Calculations on MoReS$_{2}$Te$_{2}$ (space group Imm2) with r2SCAN meta-GGA yield a distance from Re to its farthest first-shell neighbor of 2.353 Å.

With GGA-PBE, we obtain for Y3Sc2GaN6 (space group P3m1) (+1.6% biaxial strain in the (11-20) plane) a hole effective mass m$_{h}$* harmonically averaged over directions of 0.662 m_e.

Calculations on Co (space group Fm$\bar{3}$m) (-1.5% uniaxial deformation along [110], cell otherwise fixed) with optB88-vdW yield a magnetic moment of 1.6 μB/atom. Measurements on unstrained Co (close-packed cubic, Fm-3m) find a saturation moment per atom of 1.7 μB.

Calculations on wurtzite InSb (space group P63mc) with PET-OMat-S (machine-learned potential) yield a bulk elastic modulus of 40 GPa. In experiments on InSb (zincblende, F-43m), the bulk modulus is 46.5 GPa (ultrasonic).

With PBEsol+U, we obtain for CrF3 (space group R-3c) a maximum local spin moment of 2.860 μ_B. When it is measured, the ordered moment is 3 μB (rhombohedral VF3 type, for Cr, neutron diffraction).

With GGA-PBEsol, we obtain for MgO$_{3}$Si (space group C2/m) (under biaxial strain of +4.5% in the (001) plane) a conduction-band effective mass of 0.43 m_e.

Calculations on wurtzite AlP (under uniaxial strain of +1% in the [11$\bar{2}$0] direction) with DFT-LDA yield a strain energy E$_{s}$ of 0.807 meV per atom and a uniaxial tensile stress (negative in compression) of 1.288 GPa.

With PET-OMat-S (machine-learned potential), we obtain for cotunnite (Cl$_{2}$Pb) (space group Pnma) (under biaxial strain of +2.4% in the (010) plane) a strain energy E$_{s}$ of 1.586 meV per atom and an average in-plane normal stress (+ tensile, − compressive) of 0.351 GPa.

With DFT-LDA, we obtain for Nb$_{3}$Ni$_{4}$Si$_{4}$W (space group Pm) a density of states within about 0.4 eV of the Fermi energy of 0.567 states/eV per atom.

Calculations on ceria (CeO$_{2}$) (under biaxial strain of +1.5% in the (111) plane) with PBEsol+SOC yield a calculated direct gap E$_{g}$,dir of 1.973 eV. In the lab, unstrained CeO2 (cubic fluorite, Fm-3m) shows a smallest direct gap of 3.27 eV (powder, UV-vis absorption).

Calculations on RuNiAl2 (space group P4/mmm) (-1% uniaxial strain along [100]) with PET-OMat-S (machine-learned potential) (remark: without LO-TO splitting) yield a highest Γ-point phonon frequency of 377 cm-1.

With PET-MAD-S 1.6 (machine-learned potential), we obtain for rock-salt RbF (space group Fm-3m) (remark: without LO-TO splitting) a highest Γ-point phonon frequency of 160 cm-1. Measurements on it find a highest zone-centre phonon of 156 cm⁻¹ (far-infrared reflection).

Calculations on layered hexagonal AlN (space group P63/mmc) with GGA-PBE yield a volume per atom of 10 Å^3/atom. When AlN (P63mc) is measured, the volume is 10.43 Å³/atom (diffraction).

With GGA-PBE, we obtain for a two-dimensional crystal of ordered Sn$_{0.5}$Ge$_{0.5}$O$_{2}$ (+1.6% uniaxial strain along the shortest lattice vector) a calculated direct gap E$_{g}$,dir of 2.804 eV.

With PET-OMat-S (machine-learned potential), we obtain for Al$_{6}$CoCuMo (space group I4mm) a formation energy per atom of 0.0 eV atom⁻¹.

With DFT-LDA, we obtain for a sheet of GeTiO3 a valence band maximum below the vacuum level of 5.8 eV.